InAuSe2 in R3m, (11-20) surface, 6.5 Å film by GGA-PBEsol → electron affinity 4.60 eV
bcc In, (001) surface, 5.7 Å film by GGA-PBE → E_vac − EF 4.00 eV; vs experimental value: In (I4/mmm): work function 4.12 eV
ScGaN2 in P3m1, (11-20) surface, 5.0 Å film by LAK → electron affinity 2.79 eV
Cd2HgSeTe2 in P3m1 by HSEsol → computed smallest valence-to-conduction band gap at the same k-point 0.439 eV
ordered Ba0.5Ca0.5SnO3 in Fm-3m by rigid-ion Morse (force field) → arithmetic mean of the Voigt and Reuss shear moduli 93.43 GPa, Young's modulus (Voigt–Reuss–Hill average) 233.6 GPa, frequency of the highest optical mode at Γ in the computed cell 874.0 1/cm, Poisson's ratio (Voigt–Reuss–Hill average) 0.250, longitudinal acoustic velocity (polycrystalline average) 6.686 km s⁻¹, polycrystalline transverse sound velocity 3.860 km s⁻¹
rutile IrO2, (110) surface, 12.6 Å film by GGA-PBE → electronic DOS in a window of about ±0.2 eV centered on the Fermi energy 0.610 states/eV per atom
CoFeB2 in Pmn2_1, (100) surface, 7.5 Å film by WC → electronic DOS in a window of about ±0.2 eV centered on the Fermi energy 0.624 states/eV per atom, near-EF spin polarization -46.61 %, largest atomic spin magnetic moment 2.210 μB
PbSbAsO6 in P312 by GGA-PBE → static k value 18.7
Mo6Ti in P-1, neutral molybdenum vacancy (V_{Mo}) (next to 8 Mo), 28-atom cell by r²SCAN → average outward displacement of the defect's nearest neighbors -0.022 Å, largest displacement magnitude among host-lattice atoms 0.045 Å
AlCo in P2_13, aluminum-site silicon (Si_{Al}), 12.5% Si by LDA → electronic DOS in a window of about ±0.4 eV centered on the Fermi energy 0.882 states/eV per atom
AgCl, (001) film, about 11 Å thick by r²SCAN → electron affinity 4.13 eV
SiCO4 in P2, neutral silicon vacancy (V_{Si}) (site 2 of 2), 36-atom cell by GGA-PBEsol → average outward displacement of the defect's nearest neighbors -0.128 Å, largest displacement magnitude among host-lattice atoms 0.362 Å
Hf2TiSnS4Se4 in Cm by PBE+D3(BJ) → E_form -1.13 eV atom⁻¹
NbSSe, selenium-site phosphorus (P_{Se}) in a sheet, 14.3% P by r²SCAN → doped-site bond distance d_avg, averaged over the 3 nearest neighbours 2.452 Å
BiNaS2 in R-3m, (11-20) surface, 8.1 Å film by PBE+D3(BJ) (remark: doubtful: it includes the strain energy of another functional's geometry) → γ_surf 0.74 J/m^2
PtNbSSe3 in P3m1 by PBE+D3(BJ) → lattice parameter along the a axis 3.567 Å, c 11.15 Å
2H-MoS2 in P63/mmc, neutral Mo vacancy, under +1.5% of biaxial strain in the (0001) plane, 24-atom cell by LDA → net magnetic moment of the simulation cell (spin only) 0.000 μB, largest atomic spin magnetic moment 0.000 μB
CuMnAl2 in P4/mmm, (110) surface, 5.9 Å film by GGA-PBEsol → γ_surf 1.72 J/m^2
Hf2CN in P4/mmm, (110) surface, 9.1 Å film by GGA-PBEsol → γ_surf 1.75 J/m^2
Si5C in I-4m2, neutral silicon vacancy (V_{Si}) (site 1 of 3), 30-atom cell by LDA → electronic DOS in a window of about ±0.4 eV centered on the Fermi energy 0.044 states/eV per atom
ordered Sc0.75Al0.25N in C2/m, neutral nitrogen vacancy (V_{N}) (next to 1 Al and 5 Sc), 32-atom cell by WC → computed largest Eg near the Fermi energy 0.514 eV, computed occupied-unoccupied gap 0.000 eV
NbCd3 in Pm-3m by PET-OMat-S (machine-learned potential) → E_form 0.13 eV atom⁻¹
WNbGeSi3 in Pm, silicon-site gallium (Ga_{Si}) (next to 4 Ge, 3 Nb, 1 Si and 2 W), 1 in 12 by GGA-PBEsol → lattice parameter along the a axis 4.661 Å, unit-cell parameter b 4.610 Å, c 8.017 Å, doped-site bond distance d_avg, averaged over the 10 nearest neighbours 2.699 Å, lattice volume change on a per-atom basis 0.736 %
Li4B2O5 in C2/c by r²SCAN (remark: doubtful: it includes the strain energy of another functional's geometry) → E_form -2.41 eV atom⁻¹
ScYSi2O7 in C2, neutral oxygen vacancy (V_{O}) (site 3 of 4), 33-atom cell by LDA → average outward displacement of the defect's nearest neighbors -0.285 Å, largest displacement magnitude among host-lattice atoms 0.307 Å
ordered Sn0.5Si0.5C in P-4m2 by SevenNet-0 (machine-learned potential) → formation energy referenced to the F-43m phases of SiC and SnC 80.14 meV per atom
TaSiAs in P4/nmm, under +1% of biaxial strain in the (001) plane by GGA-PBEsol → lattice parameter along the a axis 3.516 Å, c 7.810 Å; vs experimental value: unstrained TaSiAs (tetragonal, P4/nmm): a = 3.499, c = 7.857 Å
Al3PAs2 in Imm2, (010) surface, 18.0 Å film by PW91 → IP 5.49 eV
Zn2SSe in P-4m2, neutral Se vacancy, under -1% of biaxial strain in the (001) plane, 32-atom cell, from the pure elements by LDA (remark: doubtful: it includes the strain energy of another functional's geometry) → E_form 3.96 eV
hexagonal InN, (10-10) surface, 9.2 Å film by r²SCAN → mean nearest-neighbour distance 2.096 Å, film thickness (nucleus to nucleus) 7.162 Å, shortest interatomic contact 2.042 Å
ordered LiTa0.5Nb0.5O3 in R3, neutral tantalum vacancy (V_{Ta}), 40-atom cell, from the pure elements by LDA (remark: doubtful: it includes the strain energy of another functional's geometry) → E_form 18.97 eV
ordered Ba0.5Sr0.5NbO3 in P4/mmm, neutral oxygen vacancy (V_{O}) (site 3 of 3), 30-atom cell, from the pure elements by r²SCAN (remark: doubtful: it includes the strain energy of another functional's geometry) → E_form 6.49 eV